First-principles data

According to HSE06, ordered CdS0.25Se0.5Te0.25 (P-4m2, No. 115) (+1% uniaxial strain parallel to [001]) has an atomic volume of 29.6 Å³/atom.

At the r2SCAN level, BrClH2O2PbSr (P3m1, No. 156) (+0.8% uniaxial strain parallel to [11-20]) shows an atomic volume of 19.5 Å³/atom.

According to HSEsol, C15 LaNi2 (Fd-3m) has an atomic volume of 15.7 Å³/atom. In experiments on it, the volume is 15.86 Å³/atom (diffraction).

According to PBEsol, O5Ti4 (I4/m, No. 87) ((001)-plane biaxial strain: -2%) has an atomic volume of 9.5 Å³/atom.

At the SOGGA11 level, Ge6S2Se3SnTe2 (Imm2, No. 44) (P = 2 GPa) shows an atomic volume of 21.5 Å³/atom.

According to AM05, Pt2Tl3 (P-3m1, No. 164) has an atomic volume of 21.9 Å³/atom.

According to PET-OMAD-S (machine-learned potential), AuIn5Sc (P4/mmm, No. 123) has an atomic volume of 22.8 Å³/atom.

According to HSE06, Ca2CoNi3 (C2/m, No. 12) (remark: doubtful: the cell isn't fully relaxed) has an atomic volume of 17.2 Å³/atom.

At the PBEsol level, C4H14I2CoN2O6 (P21/c, No. 14) shows an atomic volume of 12.0 Å³/atom.

At the PBEsol level, Ag10AuPt (Cm, No. 8) shows an atomic volume of 16.5 Å³/atom.

According to MACE-MPA-0 (machine-learned potential), Cu3NiTa12 (I4/mmm, No. 139) has an atomic volume of 16.6 Å³/atom.

According to r2SCAN, zinc hexafluorostannate (R-3, No. 148) has an atomic volume of 13.1 Å³/atom. In the lab, ZnSnF6 (R-3) shows a volume of 13.55 Å³/atom (diffraction).

At the r2SCAN+rVV10 level, AlNV2 (P63/mmc, No. 194) shows an atomic volume of 11.4 Å³/atom.

At the rev-vdW-DF2 level, carbon dioxide (Pnma, No. 62) (P = 0.5 GPa) shows an atomic volume of 13.7 Å³/atom. Experiment gives CO2 (Pa-3) at ambient pressure a volume of 14.82 Å³/atom (150 K, diffraction).

According to r2SCAN, O6Sr2UZn (Fm-3m, No. 225) has an atomic volume of 14.0 Å³/atom.

According to r2SCAN+D3(BJ), Ga8Se5S3 (P3m1) has an atomic volume of 23.4 Å³/atom.

According to r2SCAN, Nb5Ga2C3 (R-3m) has an atomic volume of 13.8 Å³/atom.

According to PBEsol, AlO3Ti (Pnma, No. 62) (+3% uniaxial strain parallel to [010]) has an atomic volume of 9.1 Å³/atom.

At the SevenNet-l3i5 (machine-learned potential) level, ordered PbSi0.25Ge0.75 (R3m, No. 160) (remark: doubtful: it relaxed to a cell whose proportions differ from the given one's by over 8%) shows an atomic volume of 31.8 Å³/atom.

At the HSE06 level, GeSi2 (P-3m1, No. 164) ((0001)-plane biaxial strain: -2.4%) shows an atomic volume of 20.1 Å³/atom.

According to PBEsol, CdPb4STe6Zn2 (Cm, No. 8) has an atomic volume of 30.3 Å³/atom.

At the r2SCAN+rVV10 level, AuCoO2 (P63/mmc, No. 194) (-2.25% uniaxial strain parallel to [0001]) shows an atomic volume of 10.7 Å³/atom.

According to optB86b-vdW, Ba2PdS (R-3m, No. 166) has an atomic volume of 32.9 Å³/atom.

According to PBEsol, O5Pb2Sc2 (P4/mmm, No. 123) has an atomic volume of 14.5 Å³/atom.

According to r2SCAN, In4NPAs2 (P3m1) has an atomic volume of 24.4 Å³/atom.

According to GFN1-xTB (tight binding), Ga4TiO8 (C2/m) (at 2 GPa) has an atomic volume of 11.2 Å³/atom.

According to HSE06, NY5 (R-3m, No. 166) (-0.75% uniaxial strain parallel to [1-100]) has an atomic volume of 26.8 Å³/atom.

At the r2SCAN level, GeO8Pb3 (P2, No. 3) ((001)-plane biaxial strain: -3%) shows an atomic volume of 12.2 Å³/atom.

According to LDA, ordered Ge0.875Si0.125 (P-4m2, No. 115) (+1% uniaxial strain parallel to [100]) has an atomic volume of 22.3 Å³/atom.

According to MACE-MPA-0 (machine-learned potential), 2H-AgGaO2 (P63/mmc) has an atomic volume of 12.6 Å³/atom. When AgGaO2 (Pna21) is measured, the volume is 13.59 Å³/atom (293 K, diffraction).

At the PET-MAD-S 1.6 (machine-learned potential) level, Cu3SbTe4 (I-42m, No. 121) shows an atomic volume of 28.0 Å³/atom.

According to PBEsol, AgCu2La8 (C2/m, No. 12) has an atomic volume of 28.7 Å³/atom.